Experimentally, Nb (Im-3m) has a volume of 18.56 Å³/atom (diffraction). According to PBEsol, body-centered cubic Nb has a volume of 17.4 Å³/atom.
At the PBEsol level, RuGe (space group Pm3̄m) shows a volume of 13.8 Å³/atom.
At the SevenNet-l3i5 (machine-learned potential) level, PbSi₅Ge₆ (space group Cm) shows a volume of 23.4 Å³/atom.
At the MACE-MPA-0 (machine-learned potential) level, Li₂SrTaNbO₇ (space group P4/mmm) shows a volume of 12.4 Å³/atom.
According to PET-OMat-S+D3(BJ) (machine-learned potential), Sb4SeTe5 (space group R-3m) (-0.75% biaxial strain in the (001) plane) has a volume of 30.9 Å³/atom.
At the PET-OMat-S (machine-learned potential) level, TiGeSi (space group F222) shows a volume of 15.2 Å³/atom.
When YGa6 (P4/nbm) is measured, the volume is 19.07 Å³/atom (diffraction). According to rSCAN, YGa₆ (space group Pm3̄m) has a volume of 28.9 Å³/atom.
At the r2SCAN level, ordered Si₁.₅Ge₀.₅C (space group P3m1) (at p = 10 GPa) shows a volume of 12.2 Å³/atom.
When AlSb (F-43m) is measured, the volume is 28.86 Å³/atom (diffraction). According to PBE, AlSb (space group Pa3̄) has a volume of 27.4 Å³/atom.
Measurements on CsCuCl3 (P6122) find a volume of 26.94 Å³/atom (diffraction). At the PBE+D3 level, cubic perovskite CsCuCl₃ shows a volume of 24.6 Å³/atom.
In the lab, AuZn (Pm-3m) shows a volume of 16.23 Å³/atom (diffraction). At the PW91 level, B2 AuZn (space group Pm3̄m) shows a volume of 16.3 Å³/atom.
According to PBEsol, Pb₂HfTiO₆ (space group R3m) has a volume of 13.1 Å³/atom.
At the SevenNet-0 (machine-learned potential) level, SiGe (space group Imm2) shows a volume of 21.9 Å³/atom.
When unstrained HfSi (Pnma) is measured, the volume is 16.97 Å³/atom (diffraction). At the MACE-MPA-0 (machine-learned potential) level, FeB-type HfSi (+1% [100] uniaxial strain) shows a volume of 17.1 Å³/atom.
Experiment gives unstrained SrI2 (Pbca) a volume of 41.18 Å³/atom (diffraction). At the PBE+D3(BJ) level, SrI₂ (space group Fm3̄m) (+1.5% (001) biaxial strain) shows a volume of 42.8 Å³/atom.
According to r2SCAN, cubic perovskite SrHfO₃ has a volume of 13.8 Å³/atom.